compound & symmetry & system & experiment & theory & remark & result \\
\hline
CaIn2C2 & P2/m & - & - & r2SCAN meta-GGA & - & density 5.365 g/cm³; lattice constant a 4.102 Å; lattice constant b 3.530 Å; lattice constant c 6.469 Å; β of the conventional cell 103.9 °; mean distance from the In site to its 3 nearest neighbours 2.241 Å \\
Zr3Ge3N8 & C2 & +1% biaxial strain in the (100) plane & - & DFT-LDA & - & hole mass (harmonic mean over directions) 1.007 m_e \\
ZnSiN$_2$ & P3m1, no. 156 & under an applied pressure of 6 GPa & - & r2SCAN meta-GGA & - & computed smallest direct gap 1.000 eV \\
rutile SnO$_2$ & P4$_2$/mnm, no. 136 & - & volume = 11.97 Å³/atom (diffraction) & r2SCAN+D3(BJ)-ATM & - & volume 12.0 Å³ per atom \\
BN & F-43m & +1.2% uniaxial strain along [110] & unstrained BN (F-43m): highest zone-centre phonon = 1054 cm⁻¹ & MACE-MPA-0+D3(BJ) (machine-learned potential) & without LO-TO splitting & highest zone-center phonon frequency 985 cm⁻¹ \\
SnSiC2 & Pmm2 & - & - & DFT (PBEsol) & - & density of states within about 0.2 eV of the Fermi level 0.341 states/eV per atom; mean Fermi velocity 6.477 10⁵ m/s \\
Pb$_2$GeGa$_5$ & P3m1, no. 156 & at the lattice parameters of Sn$_2$GeGa$_5$ & - & DFT (PBEsol) & doubtful & density of states within about 0.2 eV of the Fermi level 0.377 states/eV per atom \\
SnSi4Ge5 & I-4m2 & +3% biaxial strain in the (001) plane & - & HSE06 hybrid DFT & - & computed smallest direct gap 0.521 eV \\
Co3Ag & P-6m2 & - & - & DFT (PBEsol) & - & Drude plasma energy (along c) 4.982 eV; resistivity times mean free path, ρλ (mean over directions) 7.945 10⁻¹⁶ Ω m²; resistivity times mean free path, ρλ (in the basal plane) 6.926 10⁻¹⁶ Ω m²; resistivity times mean free path, ρλ (along c) 11.26 10⁻¹⁶ Ω m² \\
Zr$_3$VO$_8$ & Pm-3m, no. 221 & - & - & HSE06 hybrid DFT & - & net magnetic moment 0.08 μB per atom \\
NbSSe & - & atomically thin sheet, under an in-plane biaxial strain of +1.5% & - & DFT (PBE) & doubtful & work function 5.89 eV \\
WMoS$_3$Se & P3m1, no. 156 & biaxially strained by -1% in the (0001) plane & - & PET-MAD-S 1.6+D3(BJ) (machine-learned potential) & - & volume 18.2 Å³ per atom \\
Re & P6$_3$/mmc, no. 194 & +2% uniaxial strain parallel to [0001] & - & DFT (PBEsol) & without LO-TO splitting & highest zone-center phonon frequency 166 cm⁻¹ \\
ordered In$_{0.5}$Ga$_{0.5}$N & R3m, no. 160 & - & - & DFT (PBEsol) & - & lattice constant a 3.350 Å; lattice constant c 16.55 Å; density 6.583 g/cm³; mean distance to the nearest neighbour 1.992 Å; shortest distance from In to its first shell of neighbours 2.106 Å; longest distance from In to its first shell of neighbours 2.167 Å \\
LiInSe$_2$ & P-4m2, no. 115 & - & - & optB88-vdW & - & elastic constant C13 27.28 GPa; elastic constant C33 41.50 GPa; elastic constant C44 18.89 GPa; Poisson's ratio (Hill average) 0.316; longitudinal speed of sound in a polycrystal 3.536 km/s; transverse speed of sound in a polycrystal 1.835 km/s \\
GeCl$_2$ & - & atomically thin sheet & - & DFT (PBE) & - & ionization potential 7.17 eV \\